Simulation summary

FeGa₂F₉ [#164]; GGA-PBE; formation energy from the elements -2.42 eV atom⁻¹
ordered MoSe₁.₅Te₀.₅ [#156], S_Se center (site 2 of 3), substitution level 1/12; PBE+D3(BJ); calculated largest eigenvalue gap in the neighborhood of the Fermi level 0.591 eV; calculated HOMO-LUMO energy gap ΔEHL 0.591 eV [lab value: MoSe1.5Te0.5 (alloy, P63/mmc): optical gap = 1.42 eV (1 layer, photoluminescence peak)]
(101̄0)-oriented layered hexagonal AlN surface, 8.6 Å thick layer; WC (remark: doubtful: it includes the strain energy of another functional's geometry); surface energy γ 2.02 J/m2
GaAlO₃ [#8], V_Al⁰ center (6-fold site), 30-atom supercell; GGA-PBE; mean outward NN displacement Δr around the defect 0.255 Å; largest displacement of a host atom 0.429 Å
LiCdGa2 [P2/m], neutral Ga vacancy (site 2 of 2), 24-atom cell; r²SCAN+D3(BJ) (remark: doubtful: the k-mesh, or the interpolation on it, may be too coarse); electronic DOS in a window of about ±0.4 eV centered on the Fermi energy 0.301 states/eV per atom
AuCdSb [F-43m], (110) surface, 9.4 Å film; GGA-PBE; work function φ 4.27 eV
InGa2Al2As5 [Imm2], (010) surface, 8.1 Å film; RPBE (remark: doubtful: it includes the strain energy of another functional's geometry); surface energy γ 0.49 J/m2
WGeSi [I4mm], (100) surface, 9.8 Å film; r²SCAN+SOC; work function φ 4.91 eV
Sn₄GeC₃ [#215], Ga_Sn center, doped with 6.25% gallium; GGA-PBE; lattice parameter a 5.354 Å; average nearest-neighbor distance at the 4-coordinate dopant site 2.203 Å; ΔV_atom/V_atom -1.525 %
Ge2SiN4 [P21/m], neutral Si-on-Ge antisite (site 1 of 2), 28-atom cell, from the pure elements; SevenNet-0 (machine-learned potential); formation enthalpy -2.35 eV
SbBr₃ [#12]; PBE+D3(BJ); lattice parameter a 6.980 Å; lattice constant b 12.10 Å; lattice parameter c 6.810 Å
BaReO₃ [#166], biaxially strained by +1.5% in the ordered crystal's own (111) plane; vdW-DF-cx; electronic DOS in a window of about ±0.4 eV centered on the Fermi energy 0.568 states/eV per atom